DFT results

SevenNet-l3i5 (machine-learned potential) gives Ti3NbCN3 (space group P4mm) a softest optical mode frequency at q = 0 (negative if unstable) of 137.0 1/cm.
SCAN predicts that Au3CsS2 (space group P-3m1) has a ΔE_f of -0.61 eV/atom.
GLLB-SC gives HgZn2S3 (space group I-4m2) a direction-averaged hole mass m_h (harmonic mean) of 0.343 m₀.
PET-MAD-S 1.6 (machine-learned potential) predicts that ZnO (zinc(II) oxide) (space group F-43m) (+2.4% uniaxial strain along [110]) has a mean atomic volume of 11.8 Å3/atom. Experimentally, unstrained ZnO (P63mc) has a volume of 11.90 Å³/atom (293 K, diffraction).
DFT (PBEsol) predicts that GePdTi (space group F-43m) (at 5 GPa) has a softest optical mode frequency at q = 0 (negative if unstable) of 220.8 1/cm, an isotropic average of the lattice thermal conductivity tensor at 300 K of 33.27 W/m·K and an isotropic average of the lattice thermal conductivity tensor at 300 K in the absence of isotopic disorder of 35.37 W/m·K.
PBE+D3(BJ) gives CdCl2 (cadmium(II) chloride) (space group R-3m) (at 6 GPa) a ΔV/V_0 of -15.00 %.
DFT (PBEsol) predicts that AlB2-type MgB2 (space group P6/mmm) (remark: doubtful) has a room-temperature resistivity of 5.8 micro-ohm cm. In experiments on it, the resistivity is 9.6 μΩ cm (polycrystal, 300 K).
DFT (PBEsol) gives fcc titanium a lattice parameter along the a axis of 4.047 Å, a ρ of 4.795 g/cm3, a mean NN distance of 2.862 Å and an average distance from Ti to its 12 nearest neighbors of 2.862 Å. In the lab, Ti (P63/mmc) shows a density of 4.5 g/cm³ (wire). In the lab, Ti (fcc, Fm-3m) shows a = 4.116 Å (film, nanostructure, nanocrystalline, ECR plasma sputtered on NaCl, X-ray and electron diffraction).
DFT-LDA gives MgSSeZn (space group P3m1) (-1.5% biaxial strain in the (0001) plane, other dimensions held) an E(ε) − E(0) of 4.728 meV atom⁻¹ and a mean in-plane stress σ_∥ (positive = tensile) of -2.318 GPa.
DFT (PBEsol) gives T2-Al2C2Mg a lattice parameter along the a axis of 3.375 Å, a c-axis lattice parameter of 5.772 Å, a ρ of 2.983 g/cm3, a mean NN distance of 2.101 Å, a smallest first-neighbour distance of magnesium of 2.492 Å and a longest center-to-vertex distance in the Mg coordination polyhedron of 2.806 Å. In experiments on it, a = 3.377, c = 5.807 Å (single crystal, single-crystal X-ray diffraction).
PBE+D3(BJ) predicts that Sb2SrZn2 (space group P-3m1) (+4.5% biaxial strain in the (0001) plane, other dimensions held) has a calculated E_gap of 0.00 eV. Measurements on unstrained Sb2SrZn2 (P-3m1) find a band gap of 0.27 eV (polycrystal, thermal gap from the Seebeck maximum).
vdW-DF-cx predicts that AlGaN2 (space group R3m) has an average electron effective mass of 0.23 m₀.